LDA gives the (11-20) surface plane of InGaAsP (space group P3m1, trigonal) (t_film = 8.3 Å) an ionization potential of 5.48 eV. HSE06@PBE gives Na3PS4 (space group I-43m) a calculated smallest direct gap of 3.311 eV. Measurements on Na3PS4 (P-421c) find a band gap of 4.05 eV (powder, UV-vis diffuse reflectance). PBEsol predicts that V2Al5 (space group P4/mbm, tetragonal) has a formation energy of -0.20 eV per atom. LDA gives the (100) surface plane of Li2HfO3 (space group C2/m, monoclinic) (t_film = 14.0 Å) an ionization potential of 6.28 eV. PBEsol+D3 gives the (100) surface of InGaAlAs3 (space group Imm2) (8.2 Å film) an electron affinity of 4.11 eV. PBEsol gives the (001) surface plane of LiInO2 (space group I4_1/amd, tetragonal) (t_film = 9.3 Å) an ionization potential of 5.31 eV. PBEsol predicts that the (110) surface plane of RuCoSi2 (space group P4/mmm, tetragonal) (t_film = 4.1 Å) has a surface energy of 1.67 J/m². r2SCAN gives scandium at the zirconium position (site 1 of 2) in HfZr2TiSi4 (space group Pm, monoclinic) (1 in every 8 substituted) a density of states within about 0.4 eV of the Fermi level of 0.330 states/eV per atom. PBE gives the (001) surface plane of B1 NaF (t_film = 9.0 Å) an ionization potential of 6.78 eV. r2SCAN gives scandium at the hafnium position in HfTi2C3 (space group P-3m1, trigonal) (1 in every 4 substituted) a lattice constant a of 3.144 Å, a lattice constant c of 7.671 Å, a mean distance from the doped site to its 6 nearest neighbours of 2.287 Å and a change in volume per atom of -0.090 %. PBEsol predicts that PtZnGa2Al2 (space group R3m, rhombohedral) has a lattice constant a of 4.180 Å and a lattice constant c of 20.56 Å. PET-OMat-S (machine-learned potential) predicts that Pb4TeS3 (space group Pm-3m) has a shear modulus (Hill average) of 24.02 GPa, a Young's modulus (Hill average) of 61.60 GPa, a Poisson's ratio (Hill average) of 0.282, a longitudinal speed of sound in a polycrystal of 3.263 km/s, a transverse speed of sound in a polycrystal of 1.798 km/s and an elastic Debye temperature of 193.3 K. PBE+D3(BJ) predicts that an atomically thin sheet of ordered In0.5Ga0.5S (space group P6_3mc, hexagonal) (layer count 3) (remark: doubtful) has an ionization potential of 6.30 eV. PBEsol predicts that the (100) surface plane of AgInSe2 (space group P4/nmm, tetragonal) (t_film = 7.8 Å) has an electron affinity of 4.90 eV. PBEsol predicts that the (10-10) surface plane of ZrTa2C3 (space group P-3m1, trigonal) (t_film = 5.5 Å) has a density of states within about 0.2 eV of the Fermi level of 0.543 states/eV per atom. PBEsol predicts that the (10-11) surface of Ni3Au2 (space group R-3m) (9.4 Å film) has a work function of 5.13 eV. vdW-DF-C09 predicts that the (11-20) surface plane of CdPbSSe (space group R3m, rhombohedral) (t_film = 8.2 Å) (remark: doubtful: it includes the strain energy of another functional's geometry) has a surface energy of 0.64 J/m². r2SCAN predicts that the (110) surface plane of Mo (space group Im-3m, cubic) (t_film = 6.6 Å) has a surface energy of 3.11 J/m². As measured, Mo (bcc, Im-3m) has a mean surface energy of 2.2 J/m². PBE predicts that the (11-20) surface plane of ordered In0.5Al0.5Bi (space group R-3m, rhombohedral) (t_film = 6.4 Å) has a surface energy of 0.41 J/m². PBE predicts that a neutral vacant aluminum site in ScInAlN3 (space group P3m1, trigonal) (cell size N_atoms = 24) has a mean outward shift of the defect site's first shell of neighbours of 0.145 Å and a largest shift of a host atom of 0.179 Å. PBE gives aluminum at the tin position (site 2 of 2) in Sn2GeSiO8 (space group Pm, monoclinic) (25% Al substitution) a lattice constant a of 4.524 Å, a lattice constant b of 2.983 Å, a lattice constant c of 9.178 Å, a mean distance from the doped site to its 6 nearest neighbours of 1.938 Å and a change in volume per atom of -3.168 %. r2SCAN gives nickel at the palladium position in PdPb2 (space group I4/mcm, tetragonal) (1 in every 8 substituted) a density of states within about 0.4 eV of the Fermi level of 0.490 states/eV per atom. revPBE predicts that IrCo2 (space group Immm, orthorhombic) (remark: doubtful) has a density of states within about 0.2 eV of the Fermi level of 1.463 states/eV per atom and a mean Fermi velocity of 2.754 10⁵ m/s. HSE06@PBE gives a neutral selenium-on-sulfur antisite (site 1 of 3) in ordered MgS0.5Se0.5 (space group Cm, monoclinic) (cell size N_atoms = 36) a calculated widest gap near the Fermi level of 3.865 eV and a calculated gap between filled and empty levels of 3.865 eV. PBE predicts that bismuth at the silicon position (site 2 of 2) in ordered Ge0.25Si0.75O2 (space group P2/m, monoclinic) (1 in every 12 substituted) has a lattice constant a of 4.368 Å, a lattice constant b of 2.802 Å, a lattice constant c of 8.722 Å, a mean distance from the doped site to its 6 nearest neighbours of 2.134 Å and a change in volume per atom of 5.206 %. PBE predicts that rock-salt NbC (remark: doubtful) has a density of states within about 0.4 eV of the Fermi level of 0.372 states/eV per atom. PBE predicts that Cs2Al2S3O (space group R-3m, rhombohedral) has a density of 3.130 g/cm³, a mean distance to the nearest neighbour of 2.414 Å, a lattice constant a of 7.216 Å, a lattice constant c of 15.25 Å, a mean distance from O to its 2 nearest neighbours of 1.705 Å and a mean distance from S to its 2 nearest neighbours of 2.244 Å. r2SCAN gives neutral interstitial hydrogen in MnS (space group R-3m, rhombohedral) (cell size N_atoms = 28) a largest shift of a host atom of 0.206 Å. PBEsol predicts that antimony at the selenium position in ordered MnSe0.5Te0.5 (space group P-6m2, hexagonal) (1 in every 9 substituted) (remark: doubtful: the average over energy may be far from the value at the Fermi level itself, and can even change the other way) has a density of states within about 0.4 eV of the Fermi level of 0.420 states/eV per atom. LDA predicts that a neutral Si vacancy (site 2 of 2) in Nb2Si3C5 (space group Cm) (30-atom cell) has a density of states within about 0.4 eV of the Fermi level of 0.310 states/eV per atom. PBE predicts that the (010) surface of InSbTe3 (space group Cc) (12.2 Å film) has an ionization potential of 5.09 eV. PBE gives the (100) surface plane of epsilon-Ti2N (space group P4_2/mnm, tetragonal) (t_film = 19.8 Å) a surface energy of 2.80 J/m².